[DFT-PBEsol] In5GaSe6, sheet, +2% biaxial strain in its plane: computed bandgap energy = 1.3 eV
[DFT-PBE] Fe₂GeSi (P6̄m2, no. 187), under biaxial strain of +3% in the (0001) plane: computed bandgap energy = 0.0 eV
[DFT (LDA)] Al3Ga2P4As (R3m): computed bandgap energy = 1.1 eV
[vdW-DF] AlGa₂N₄Sc (R3m, no. 160), under biaxial strain of -0.8% in the (0001) plane: computed bandgap energy = 1.2 eV
[DFT-PBEsol] GeO₈Si₃ (P4̄, no. 81), biaxially strained by +2.4% in the (001) plane, cell otherwise fixed: computed bandgap energy = 5.0 eV
[DFT (LDA)] Br₃Ca₂I (P6̄m2, no. 187), cell parameters taken from Cd₂Br₃I: computed bandgap energy = 3.2 eV
[DFT (LDA)] lonsdaleite (C) (P6₃/mmc, no. 194): computed bandgap energy = 3.0 eV; vs experiment: C (diamond, Fd-3m): band gap 5.4 eV (0 K)
[DFT-PBE] TaCrN2 (P-3m1), on the lattice of TaMoN2: computed bandgap energy = 0.0 eV
[PBE+D3(BJ)] S₃Se₅W₄ (P3m1, no. 156), under biaxial strain of +2% in the (0001) plane: computed bandgap energy = 0.6 eV
[GW (G₀W₀@PBE)] Sc2AlN3 (P-3m1): computed bandgap energy = 1.4 eV
[DFT (LDA)] PtSSe (P3̄m1, no. 164), P3̄m1 configuration, 12% heteroatomic pairs: computed bandgap energy = 0.0 eV
[PBE+D3] CdS₃Sn (R3̄, no. 148): computed bandgap energy = 0.5 eV
[GFN1-xTB (tight binding)] GeSi (P3m1, no. 156): computed bandgap energy = 0.3 eV; vs experiment: Si0.5Ge0.5 (alloy, amorphous): optical gap 1.45 eV (film, hydrogenated a-Si,Ge:H, about 50 at.% Ge, glow discharge, Tauc plot)
[DFT-PBE] K₂O₉Si₄ (P1̄, no. 2): computed bandgap energy = 4.7 eV
[AM05] cubic O₃PbZr (Pm3̄m, no. 221): computed bandgap energy = 2.4 eV
[DFT-PBEsol] LaO₁₂Sb₅ (R3̄m, no. 166), under biaxial strain of -2.4% in the (0001) plane: computed bandgap energy = 3.3 eV
[DFT-HSE06] CdS₂Zn (P3m1, no. 156), under biaxial strain of +3% in the (0001) plane: computed bandgap energy = 2.5 eV
[PBE0@PBE] LuO₈Ta₂Y (C2, no. 5), +3% uniaxial strain parallel to [010]: computed bandgap energy = 6.7 eV
[LDA (VWN)] alpha-Y, +1.5% uniaxial strain parallel to [112̄0]: computed bandgap energy = 0.0 eV; vs experiment: unstrained Y (α, P63/mmc): band gap 0 eV (a metal, no gap)
[HSE06@PBE] Al₂BiO₆Y (P3̄m1, no. 164): computed bandgap energy = 3.0 eV
[r2SCAN+rVV10] GeMoSi (I4mm, no. 107), under biaxial strain of -3% in the (001) plane: computed bandgap energy = 0.0 eV
[DFT-PBE] Ba₃O₉Pb₂Zr (P3̄m1, no. 164): computed bandgap energy = 1.2 eV
[DFT-PBEsol] PbSnO2 (R3m): computed bandgap energy = 1.2 eV
[DFT-r2SCAN] chalcopyrite GaLiSe₂: computed bandgap energy = 2.7 eV; vs experiment: band gap 3.4 eV (powder, optical band gap)
[GW (G₀W₀@PBE)] AsMg₃P (Pmm2, no. 25), biaxially strained by +3% in the (001) plane, cell otherwise fixed: computed bandgap energy = 1.7 eV
[GW (G₀W₀@PBE)] cubic SrTiO3 (Pm-3m), -0.5% biaxial strain in the (001) plane: computed bandgap energy = 3.2 eV; vs experiment: unstrained SrTiO3 (perovskite, Pm-3m): band gap 3.25 eV (ellipsometry)
[SCAN] O₈Si₃Sn (C2/m, no. 12): computed bandgap energy = 3.8 eV
[HSE06@PBE] Ba₂LaNbO₆ (C2/m, no. 12): computed bandgap energy = 5.0 eV
[HSEsol] GeRu₂Si (P2₁, no. 4), +1.5% uniaxial strain parallel to [100] (remark: doubtful: the step to a band edge, which was taken from another method's bands, may not hold here): computed bandgap energy = 0.5 eV; vs experiment: unstrained RuSi0.5Ge0.5 (alloy, P213): band gap 0.2 eV (electrical transport)
[DFT-PBEsol] BiSbSe₃, 2D slab: computed bandgap energy = 0.6 eV
[DFT-r2SCAN] YbMg2 (P63/mmc) (remark: 4f levels left out): computed bandgap energy = 0.0 eV
[r2SCAN+D3(BJ)] CdSeTe₄Zn₄ (R3̄m, no. 166): computed bandgap energy = 0.0 eV